Computed values

Nb2SnO6 (space group P-3m1) by SevenNet-0 (machine-learned potential) => formation energy from the elements -2.14 eV atom⁻¹
S2 Te1 Zn3 (space group I-4m2) by PBE => lowest zone-centre optic mode frequency (negative when imaginary) 60.18 cm^-1
O6 Pb1 Sr1 Zr2 (space group I-42m), +3% [100] uniaxial strain, lateral dimensions fixed by PBEsol => directionally averaged hole effective mass (harmonic mean) 1.732 mₑ, energy relative to the unstrained structure 8.465 meV atom⁻¹, uniaxial stress σ (positive in tension) 6.796 GPa
Ta2NbRu3 (space group P4/mmm) by MACE-MPA-0 (machine-learned potential) => B0 205 GPa
Al1 Ga2 In1 Sb4 (space group Pmm2), 6 GPa by optB88-vdW => calculated minimum vertical band gap 0.570 eV
F6 Li2 Mn1 (space group P4_2/mnm), -1.6% equibiaxial strain in (001) by RPBE => net magnetic moment μ 0.33 μB per atom
N2 Si1 Zn1 (space group P3m1) by LDA => volume 10.2 Å3/atom
Nb1 W1 (space group Cmmm), 6 GPa by PBE => lowest zone-centre optic mode frequency (negative when imaginary) 166.1 cm^-1
rock-salt PbTe by PBE => density 7.867 g/cm3, nearest-neighbor distance averaged over all atoms 3.281 Å, lattice parameter along the a axis 6.563 Å, average distance from the Pb site to its 6 nearest neighbors 3.281 Å; vs lab value: density 8.2459 g/cm³ (altaite, 298 K, X-ray), a = 6.46 Å (single crystal, 300 K)
C5 Mo2 Ta1 W2 (space group P3m1), 1.5 GPa by PET-OMat-S (machine-learned potential) => volume 10.6 Å3/atom
Ga2AlAs3 (space group Cm) by GFN1-xTB (tight binding) => B0 59 GPa
chalcostibite-type CuSbSe2, +3% equibiaxial strain in (001) by HSE06 => calculated electronic band gap 1.08 eV; vs lab value: CuSbSe2 (orthorhombic, Pnma): optical gap 1.05 eV (single crystal, solvothermally grown)
ZrPt3Si3Ge (space group Pm), +2% biaxial strain in the (001) plane by LAK => near-Fermi-level density of states (DOS, window half-width ≈ 0.2 eV) 0.348 states/eV per atom
hexagonal ZnTe (space group P6_3mc) by PBE+D3 (remark: without LO-TO splitting) => highest-frequency Γ mode without LO–TO splitting 181 cm^-1; vs lab value: ZnTe (F-43m): highest zone-centre phonon 176.8 cm⁻¹ (inelastic neutron scattering at room temperature)
CsCl-type LuAg by r2SCAN => elastic stiffness constant C44 41.89 GPa, ν_VRH 0.323, longitudinal wave velocity of the polycrystalline aggregate 3.456 km s⁻¹, shear sound speed (polycrystalline) 1.767 km s⁻¹, Debye characteristic temperature from elastic data 210.4 K
Al2 N1 P1 (space group P3m1) by PBEsol => modulus of rigidity (Hill average) 45.04 GPa, VRH-averaged elastic modulus E 119.7 GPa, elastic stiffness constant C11 163.2 GPa, elastic stiffness constant C12 103.0 GPa, elastic stiffness constant C13 67.49 GPa, elastic stiffness constant C33 255.3 GPa
MoCo2 (space group P63/mmc) by EAM (force field) => volume 13.0 Å3/atom
As1 Ga3 In2 N4 (space group P1), ε_[001] = +1.6%, uniaxial by PBEsol => largest As–ligand distance in the first coordination shell 2.519 Å, strain averaged over the two transverse directions -0.431 %
O4 Si1 Zr1 (space group Pmmn) by PBEsol (remark: doubtful: it includes the strain energy of another functional's geometry) => formation energy from the elements -2.71 eV atom⁻¹; vs lab value: O4 Si1 Zr1 (zircon, I41/amd): formation enthalpy -2023.8 kJ/mol (298 K)
In2Ga2AlN5 (space group C2221), +1% uniaxial strain along [010], other dimensions held by PBE => directionally averaged hole effective mass (harmonic mean) 0.252 mₑ, energy relative to the unstrained structure 0.799 meV atom⁻¹, uniaxial stress σ (positive in tension) 2.152 GPa
Ag3 Bi1 Ga1 Ni3 (space group Pmm2) by PET-OMat-S (machine-learned potential) => B0 82 GPa
GaAlNP (space group P3m1), -2% uniaxial strain along [11-20] by PBEsol => strain averaged over the two transverse directions 0.582 %
Mg4GeSiO8 (space group P3m1), -1.6% uniaxial strain along [0001] by PBEsol => volume 10.7 Å3/atom
Li2 O7 Pb1 Ta2 (space group I4/mmm) by PBEsol => density 8.106 g/cm3, nearest-neighbor distance averaged over all atoms 2.038 Å, lattice parameter along the a axis 3.960 Å, c lattice constant 18.16 Å, average distance from the Pb site to its 12 nearest neighbors 2.785 Å